Simulation summary

Crystal	Space group	Case	Method	Remark	Result	measured
SrCaSi4	P-3m1	-	GGA-PBEsol	-	resistivity at 300 K 22.0 μΩ cm	-
Ag3PSe4	P-43m	-	r²SCAN	-	volume 25.2 Å³/atom	-
CaMg2La	Fm-3m	-	r2SCAN+D4	-	density of states within about 0.2 eV of the Fermi level 0.861 states/eV per atom; mean Fermi velocity 3.844 10⁵ m/s	-
CaMg3	Fm-3m	-	GGA-PBEsol	-	formation energy -0.06 eV/atom	-
ZrTiPt2Si2	P-4m2	-3% biaxial strain in the (001) plane	r²SCAN	-	energy relative to the unstrained cell 24.35 meV/atom; mean in-plane stress, positive in tension -7.278 GPa	-
Ta2Nb	I4/mmm	-	LDA	-	volume 17.2 Å³/atom	-
TiNbGaAl	Pmmm	+2% biaxial strain in the (100) plane	HSE	-	volume 16.1 Å³/atom	-
Al5P3BiSb	R3m	-	HSE	doubtful: it includes the strain energy of another functional's geometry	formation energy -0.39 eV/atom	-
Na2LiRhCl6	R3	-	MACE-MPA-0 (machine-learned potential)	-	volume 24.9 Å³/atom	-
InGa2P2Sb	Imm2	-2.25% uniaxial strain along [010]	PET-OMAD-S (machine-learned potential)	without LO-TO splitting	highest zone-center phonon 333 cm-1	-
CaSc2ZrO6	R-3	-	SevenNet-0 (machine-learned potential)	-	bulk modulus 91 GPa	-
Mg2HfZr3In6	I4mm	at 1.5 GPa	HSE	-	calculated band gap 0.00 eV	-
MoGe2 (molybdenum digermanide)	Fddd	-	vdW-DF2	doubtful: it relaxed to a cell whose proportions differ from the given one's by over 8%	volume 17.7 Å³/atom	MoGe2 (Pnma): volume 15.65 Å³/atom (diffraction)
Ca2PtSe	R-3m	-	GGA-PBEsol	-	lowest optical phonon at the zone centre (negative if imaginary) 89.41 cm⁻¹	-
Co2Sn3	P-3m1	-	LDA	-	bulk modulus 124 GPa	-
GaAl5N4P2	P3m1	at 3 GPa	GGA-PBEsol	-	calculated band gap 0.00 eV	-